Sn2CdCaP4 (I-4, No. 82) by r²SCAN+D3(BJ)-ATM → cell volume per atom 26.9 A^3/atom
TlMgF3 (Pm-3m, No. 221) by PET-MAD-S 1.6 (machine-learned potential) → cell volume per atom 13.5 A^3/atom
GaTaO4 (C2/m) by DFT (PBEsol) → cell volume per atom 12.5 A^3/atom
Al2GaScN4 (P3m1, No. 156), +0.5% axial strain in the [0001] direction by r²SCAN+D3(BJ)-ATM → cell volume per atom 11.6 A^3/atom
TaWC2 (Pmm2, No. 25) by r²SCAN+SOC → cell volume per atom 10.9 A^3/atom
Sc2SSe2 (R-3m) by PET-OMAD-S+D3(BJ) (machine-learned potential) → cell volume per atom 20.6 A^3/atom
Zn2GeSiP4 (I-4) by DFT (PBEsol) → cell volume per atom 19.2 A^3/atom
TlLiCs2Cl6 (Fm-3m, No. 225), (001) plane strained biaxially by +1.5% by r²SCAN+D3(BJ)-ATM → cell volume per atom 28.4 A^3/atom
VTaSi (Imma, No. 74) by optPBE-vdW → cell volume per atom 14.6 A^3/atom
Au2GeSSe2 (Imm2, No. 44) by DFT (PBEsol) → cell volume per atom 23.4 A^3/atom
LaInO3 (lanthanum indate) (P63/mmc, No. 194), -1% axial strain in the [11-20] direction by MACE-MPA-0+D3(BJ) (machine-learned potential) → cell volume per atom 15.8 A^3/atom [experiment: unstrained LaInO3 (Pnma): volume 13.97 Å³/atom (295 K, diffraction)]
stannite-type silver zinc tin sulfide, (110) plane strained biaxially by -0.5% by HSE06 hybrid DFT → cell volume per atom 23.1 A^3/atom
GaAl3As2BiSb (Cm, No. 8) by PET-OMat-S (machine-learned potential) → cell volume per atom 27.5 A^3/atom
IrRuEuGe2 (F222, No. 22) by DFT (PBEsol) → cell volume per atom 17.9 A^3/atom
ordered Si0.5Ge0.5O2 (Cc, No. 9) by DFT-LDA → cell volume per atom 14.2 A^3/atom
NbV3Ni8 (Immm), -0.5% biaxial strain in the (001) plane by r2SCAN meta-GGA → cell volume per atom 11.6 A^3/atom
Ca2BaSeO6 (R-3, No. 148), (0001) plane strained biaxially by +1% by HSE06 hybrid DFT → cell volume per atom 14.4 A^3/atom
Sc2Ni2Ga (Immm) by r2SCAN meta-GGA → cell volume per atom 15.8 A^3/atom
epsilon-tantalum nitride (P-62m, No. 189), (0001) plane strained biaxially by -1.6% by DFT (PBEsol) → cell volume per atom 10.9 A^3/atom [experiment: unstrained TaN (P-62m): volume 11.34 Å³/atom (diffraction)]
Pt3Ti2 (I4/mmm, No. 139) by DFT (PBEsol) → cell volume per atom 15.0 A^3/atom
MoGeAs (P3212, No. 153) by r²SCAN+rVV10 → cell volume per atom 15.6 A^3/atom
ordered Hf1.5Zr0.5Sn (P-4m2, No. 115), (001) plane strained biaxially by -1.5% by r2SCAN meta-GGA → cell volume per atom 22.1 A^3/atom
AlScYZn (F-43m, No. 216) by r2SCAN meta-GGA → cell volume per atom 21.0 A^3/atom
Na2ScF5 (Immm), at 6 GPa by MACE-MPA-0 (machine-learned potential) → cell volume per atom 13.6 A^3/atom